DFT results

Li6PO5Br (F-43m) (+1% biaxial strain in the (001) plane) was studied in HSE06+BSE, where its binding energy of the lowest direct exciton equals 0.850 eV, its energy of the lowest bright exciton equals 6.159 eV and its refractive index at 589 nm with excitons equals 1.773.
Within HSE06, CaZrPb2O6 (P4mm) (on the lattice of CaTiPb2O6) is found to have a calculated band gap of 2.18 eV.
La4Ga3FeO12 (P-1) was studied in rMS-RPBEl (remark: doubtful: it includes the strain energy of another functional's geometry), where its energy of formation equals -2.49 eV per atom.
Within r2SCAN, BiO2 (C2/c) (-1.5% (100) biaxial strain) is found to have a calculated smallest direct gap of 1.692 eV. When unstrained BiO2 (C2/c) is measured, the band gap is 2.0 eV (powder).
Within r2SCAN, Al3As5Ga4P2 (Imm2) (under 1 GPa) is found to have a volume of 21.8 Å³ per atom.
ordered Ga0.25In0.25Al0.5N (C2/m) was studied in mBJ, where its calculated smallest direct gap equals 3.516 eV.
Within PBEsol, HgMn4O5 (I4/m) is found to have a density of 7.107 g/cm³, a mean distance to the nearest neighbour of 2.049 Å, a lattice constant a of 7.371 Å, a lattice constant c of 4.303 Å and a mean distance from the Mn site to its 6 nearest neighbours of 2.233 Å.
Within rev-vdW-DF2, CdGeMg2O4 (Pmm2) is found to have an energy of formation of -1.70 eV per atom.
MnO4V (Cmmm) was studied in PBEsol (remark: doubtful), where its density of states within about 0.2 eV of the Fermi level equals 0.492 states/eV per atom, its spin polarisation near the Fermi level equals -28.24 % and its largest spin moment on one atom equals 2.588 μB.
Within r2SCAN, chalcopyrite P2SnZn (I-42d) (+2% (001) biaxial strain) is found to have a calculated band gap of 1.05 eV. In the lab, unstrained P2SnZn (I-42d) shows a band gap of 1.66 eV (298 K, direct).
ordered BeSiP1.5Sb0.5 (C2) (constrained to the Be2Si2P3As lattice) was studied in r2SCAN, where its mean distance to the nearest neighbour equals 2.175 Å and its mean distance from the Sb site to its 4 nearest neighbours equals 2.412 Å.
Within TM, CoAu6Al (P4/mmm) (remark: not the ground state; doubtful) is found to have a density of states within about 0.4 eV of the Fermi level of 0.419 states/eV per atom.
Within PBEsol, Na2In2S3Te (C2) is found to have a bulk modulus of 25 GPa.
Ge4TaZr5 (P4/m) was studied in r2SCAN, where its volume equals 18.9 Å³ per atom.
CsNbSe4Tl2 (I-42m) was studied in r²SCANh, where its calculated smallest direct gap equals 3.047 eV.
Within PET-OMat-S (machine-learned potential), ReHfSe4 (Cmmm) (remark: without LO-TO splitting) is found to have a top optical phonon of 247 cm⁻¹.
NW (P63/mmc) was studied in r2SCAN, where its calculated band gap equals 0.00 eV.
Within PBEsol, CoAg (R-3m) (no spin) is found to have a density of states within about 0.4 eV of the Fermi level of 2.039 states/eV per atom and an energy relative to the ferromagnetic start of 303.2 meV per Co atom.
Within MS-B86bl, AgF2 (Immm) (+3% (010) biaxial strain) is found to have a calculated band gap of 0.00 eV. When unstrained AgF2 (alpha-AgF2, Pbca) is measured, the band gap is 2.2 eV (ceramic, spectroscopic ellipsometry).
Within r²SCAN+rVV10, CaIn4Sc2 (I4/mmm) is found to have a calculated band gap of 0.00 eV.
CuMo7 (I4/mmm) was studied in r2SCAN, where its density equals 9.960 g/cm³, its mean distance to the nearest neighbour equals 2.688 Å, its lattice constant a equals 4.443 Å, its lattice constant c equals 12.42 Å and its mean distance from the Mo site to its 8 nearest neighbours equals 2.708 Å.
LaCr2AlO6 (R3) was studied in HSE06 (remark: not the ground state), where its energy of formation equals -2.76 eV per atom.
C24H28N2O4 (C2/c) (under 2 GPa) was studied in HSE06+D3(BJ), where its calculated smallest direct gap equals 2.162 eV and its hole mass (harmonic mean over directions) equals 2.352 m_e.
Bi2SSb (R-3m) was studied in SCAN, where its calculated band gap equals 0.00 eV.
scheelite SrWO4 (I41/a) (-3% uniaxial strain along [110]) was studied in optB88-vdW, where its volume equals 14.8 Å³ per atom.
Sb6MoO12 (R-3) was studied in PBEsol0 (remark: without LO-TO splitting), where its top optical phonon equals 883 cm⁻¹.
Within r2SCAN, Mg4Zn3O7 (R-3m) (-1% biaxial strain in the (0001) plane) is found to have a lattice constant a of 2.963 Å, a lattice constant c of 51.55 Å, a density of 5.151 g/cm³, a mean distance to the nearest neighbour of 2.096 Å, a shortest distance from Zn to its first shell of neighbours of 2.123 Å and a longest distance from Zn to its first shell of neighbours of 2.131 Å.
AlNi4Si3Y2 (P-4m2) (+1.6% (001) biaxial strain) was studied in BEEF-vdW, where its energy relative to the unstrained cell equals 3.833 meV/atom and its mean in-plane stress, positive in tension equals 2.615 GPa.
Rb3SbO4 (Imm2) was studied in SCAN0, where its calculated smallest direct gap equals 5.001 eV.
AgCuO3Sb (Pc) was studied in PBEsol, where its energy of formation equals -0.78 eV per atom.
Within HSE06, Ag2RaS4Si (I222) (+2.4% shear, axes [010] and [001]) is found to have a mean distance to the nearest neighbour of 2.373 Å, a shortest distance from Ag to its first shell of neighbours of 2.524 Å and a longest distance from Ag to its first shell of neighbours of 2.526 Å.
Within HSE06+D3(BJ), MoS8TaVZr (Pmm2) is found to have a calculated band gap of 0.00 eV.